Simulation summary

HfO2 (Pca21) by DFT-r2SCAN => V/N 11.1 Å^3/atom; vs experiment: HfO2 (P21/c): volume 11.53 Å³/atom (diffraction)
AuCuSn8 (010) (C222), thickness t = 12.2 Å by DFT-PBEsol => D(E) averaged from about 0.2 eV below to about 0.2 eV above E_F 0.504 states/eV per atom
NiSi (Pmmn) by DFT-PBEsol => D(E) averaged from about 0.2 eV below to about 0.2 eV above E_F 0.277 states/eV per atom, ⟨v_F⟩ 5.843 10⁵ m/s
HfN3Zr2 (10-10) (P-3m1), thickness t = 8.4 Å by WC => vacuum work function 3.28 eV
MoSTe (P3m1), two-dimensional (2D) nanosheet, 2-layer stack by PBE+D3(BJ) => mean nearest-neighbour distance 2.515 Å, thickness between the outermost atoms 9.822 Å, average interlayer distance d 6.433 Å
ullmannite-type PdSSb (001) (P213), thickness t = 9.4 Å by r2SCAN+rVV10 => D(E) averaged from about 0.2 eV below to about 0.2 eV above E_F 0.424 states/eV per atom
PtS2 (Pnnm), (001) surface, 9.2 Å film by DFT-PBEsol => vacuum work function 5.03 eV
Cd3Se2Te (11-20) (P3m1), thickness t = 4.5 Å by DFT-PBE => conduction band minimum below the vacuum level 3.75 eV
chalcopyrite CuInS2 (I-42d), (110) surface, 3.9 Å film by DFT (LDA) => VBM depth below vacuum 5.48 eV; vs experiment: CuInS2 (I-42d): ionisation energy 5.05 eV
Ti2CoAl3 (Pmm2), Ga substituting for Al (site 5 of 6), 8.33% Ga by AM05 (remark: doubtful: differences from other cells or methods may come from unequal k-meshes, smearings or other settings) => total spin magnetic moment of the cell 0.870 Bohr magnetons, largest local spin magnetic moment μ_spin 0.343 Bohr magnetons
GaInNSb (11-20) (P3m1), thickness t = 3.9 Å by DFT-r2SCAN => VBM depth below vacuum 5.13 eV
PbSnSSe (R3m), (11-20) surface, 6.3 Å film by PBE0@PBE => VBM depth below vacuum 4.80 eV
TaWGe2Si2 (C2/m), (100) surface, 8.2 Å film by DFT-PBE => vacuum work function 4.32 eV
ordered Sn0.5Ge0.5S (Cm) by DFT-PBE => a 7.182 Å, unit-cell edge length b 3.955 Å, cell length c 6.873 Å, density 4.585 g/cm³, mean nearest-neighbour distance 2.612 Å, ∠(a, c) of the conventional cell 108.6 deg
carborundum (Cm) by MACE-MPA-0 (machine-learned potential) => V/N 10.8 Å^3/atom; vs experiment: SiC (R3m): volume 10.33 Å³/atom (diffraction)
ordered Cd0.4Zn0.6Se0.6Te0.4 (Cm), P substitutional on Se (next to 4 Zn), 1/9 substitution by DFT-PBEsol => a 7.238 Å, unit-cell edge length b 4.181 Å, cell length c 17.69 Å, doped-site bond distance d_avg, averaged over the 4 nearest neighbours 2.328 Å, ΔV_atom/V_atom -1.366 %